First-principles data

| compound | symmetry | case | functional | remark | volume [Å³ per atom] | lab value |
|---|---|---|---|---|---|---|
| NaFeZr2O6 | Amm2 | - | PET-OMat-S (machine-learned potential) | not the ground state | 14.4 | - |
| TaVO5 | Pm | - | PBEsol | - | 12.3 | TaVO5 (Pnma): volume 16.19 Å³/atom (diffraction) |
| monoclinic In3GaTeSe3 | Cm | - | PBE+D3(BJ) | - | 29.4 | - |
| rhombohedral CsAsF6 | R-3 | - | PBEsol | doubtful | 17.2 | - |
| tetragonal MnTi2C2 | P4/mbm | - | PBE | - | 9.5 | - |
| tetragonal ordered In0.5Al0.5N | I-42d | (001) in-plane biaxial strain of +2.4% | MACE-MPA-0+D3(BJ) (machine-learned potential) | - | 12.8 | - |
| tetragonal BaNi2As2 | I4/mmm | at 20 GPa | PBEsol | - | 15.7 | - |
| BaFeCO2 | P4/mmm | - | SevenNet-0 (machine-learned potential) | - | 13.3 | - |